Calculated properties

Crystal	Symmetry	Case	Method	Remark	Result	experimental value
YAgTe$_{2}$	No. 113	-	r2SCAN+rVV10	-	ΔH$_{f}$ -1.08 eV/atom	-
Hf$_{7}$Sn$_{8}$NbF$_{48}$	No. 139	-	r2SCAN0	-	cell volume per atom 20.9 A^3/atom	-
MgPd$_{5}$Si	No. 123	-	r2SCAN	-	ΔH$_{f}$ -0.60 eV/atom	-
KGe$_{3}$AsP$_{2}$	No. 26	-	G0W0 with the Wannier-Mott model (from r2SCAN)	estimated for the indirect exciton, with the direct one at 2.10 eV, and with the binding by the Wannier-Mott model	theoretical optical band gap (G0W0-BSE) 1.81 eV	-
(1$\bar{1}$1) Ni$_{16}$GeP$_{5}$ surface	No. 2	non-spin-polarized	r2SCAN	-	surface formation energy 1.87 J m⁻²	-
CuPdS$_{2}$	No. 53	-	r2SCAN	-	magnetic moment per atom 0.00 μ_B/atom	-
Bi$_{4}$SnS$_{7}$	No. 164	-	HSE06+D3	-	magnetic moment per atom 0.00 μ_B/atom	-
(112) PbLa$_{2}$Se$_{4}$ surface	No. 122	-	r2SCAN+rVV10	-	surface formation energy 0.67 J m⁻²	-
In$_{5}$P$_{3}$Te$_{3}$	No. 25	-	HSE06	-	theoretical lowest direct bandgap 0.31 eV	-
chalcopyrite CuInSe2	I-42d	(110) surface	HSE06, as a correction to r2SCAN	-	ionization energy I from DFT-HSE06 5.57 eV; depth of the HSE06 conduction band minimum below the vacuum level 4.67 eV	CuInSe2 (chalcopyrite, I-42d): electron affinity = 4.58 eV (300 K); CuInSe2 (I-42d): ionisation energy = 5.65 eV (single crystal, (011) face, photoelectron spectroscopy)
ZnBeTe$_{2}$	No. 122	-	r2SCAN+rVV10	-	cell volume per atom 25.2 A^3/atom	-
NiAs-type IrSb	-	-	PBEsol	-	modulus of rigidity (G) 65 GPa; modulus of elasticity 174 GPa	-
CsAuSnS$_{3}$	No. 12	-	HSE06	-	theoretical lowest direct bandgap 2.62 eV; theoretical electronic band gap E$_{g}$ with SOC included 2.45 eV	-
VNiGe	No. 62	-	r2SCAN	-	magnetic moment per atom 0.00 μ_B/atom	-
(001) ScTiO surface	No. 129	-	r2SCAN+rVV10	-	surface formation energy 1.38 J m⁻²	-
Gd$_{3}$Te$_{4}$	No. 12	-	r2SCAN	-	density 6.81 g/cc; E$_{compound}$ − E$_{competing}$ phases -16 meV/atom; atomization energy per atom 4.68 eV/atom; total DOS at the Fermi energy 0.35 per eV per atom	-